With MACE-MPA-0 (machine-learned potential), we obtain for NiCo$_{3}$Si$_{8}$ (#221) a V/N of 13 Å³ per atom.
When unstrained P2Se5 (P21/c) is measured, the volume is 26.97 Å³/atom (295 K, diffraction). Calculations on P$_{2}$Se$_{5}$ (#43) (-2.4% (100) biaxial strain) with DFT (PBEsol) yield a V/N of 27 Å³ per atom.